{"formula": "face-centered cubic Pd", "xc": "PBE", "elastic constant C44 [GPa]": 73.41, "Poisson's ratio (Hill average)": 0.366, "longitudinal speed of sound in a polycrystal [km/s]": 4.498, "transverse speed of sound in a polycrystal [km/s]": 2.067, "elastic Debye temperature [K]": 278.1, "experiment": "C44 71.1 GPa (single crystal), Poisson's ratio 0.39 (fcc, 298 K, annealed), longitudinal speed of sound 4.68 km/s (polycrystal), transverse speed of sound 1900 m/s (fcc), Debye temperature 267 K"}
{"formula": "Mg3SSe2", "sg": "P-3m1", "xc": "PET-MAD-S 1.6 (machine-learned potential)", "elastic constant C44 [GPa]": 47.32, "Poisson's ratio (Hill average)": 0.219, "longitudinal speed of sound in a polycrystal [km/s]": 6.003, "transverse speed of sound in a polycrystal [km/s]": 3.599, "elastic Debye temperature [K]": 440.0}
{"formula": "Mn2Co4GaSn", "sg": "R-3m", "xc": "MACE-MPA-0 (machine-learned potential)", "elastic constant C44 [GPa]": 69.79, "Poisson's ratio (Hill average)": 0.291, "longitudinal speed of sound in a polycrystal [km/s]": 5.564, "transverse speed of sound in a polycrystal [km/s]": 3.019, "elastic Debye temperature [K]": 430.4}
{"formula": "fluorite-type PtGa2", "sg": "Fm-3m, cubic", "case": "cell parameters taken from PtAl2", "xc": "PBE", "elastic constant C44 [GPa]": 19.23}
{"formula": "Ga2AlP3", "sg": "P3m1, trigonal", "case": "cell parameters taken from Ga2AlAs3", "xc": "PET-MAD-S 1.6+D3(BJ) (machine-learned potential)", "elastic constant C44 [GPa]": 39.54, "Poisson's ratio (Hill average)": 0.163, "longitudinal speed of sound in a polycrystal [km/s]": 5.865, "transverse speed of sound in a polycrystal [km/s]": 3.721, "elastic Debye temperature [K]": 431.7}
{"formula": "L12 Cu3Au", "sg": "Pm-3m", "xc": "AM05", "elastic constant C44 [GPa]": 94.26, "Poisson's ratio (Hill average)": 0.344, "longitudinal speed of sound in a polycrystal [km/s]": 4.524, "transverse speed of sound in a polycrystal [km/s]": 2.205, "elastic Debye temperature [K]": 315.8, "experiment": "C44 66.3 GPa (fcc, single crystal, ordered), Debye temperature 285 K (calorimetric, ordered)"}
{"formula": "Ga3Al2BN6", "sg": "P3m1, trigonal", "xc": "PET-OMAD-S (machine-learned potential)", "elastic constant C44 [GPa]": 90.82, "Poisson's ratio (Hill average)": 0.338, "Vickers hardness (empirical estimate) [GPa]": 11.11, "longitudinal speed of sound in a polycrystal [km/s]": 7.865, "transverse speed of sound in a polycrystal [km/s]": 3.891, "elastic Debye temperature [K]": 599.6}
{"formula": "ZrTi6N7", "sg": "R-3m, rhombohedral", "xc": "PET-OMAD-S (machine-learned potential)", "elastic constant C44 [GPa]": 195.8, "Poisson's ratio (Hill average)": 0.253, "longitudinal speed of sound in a polycrystal [km/s]": 9.040, "transverse speed of sound in a polycrystal [km/s]": 5.195, "elastic Debye temperature [K]": 807.5}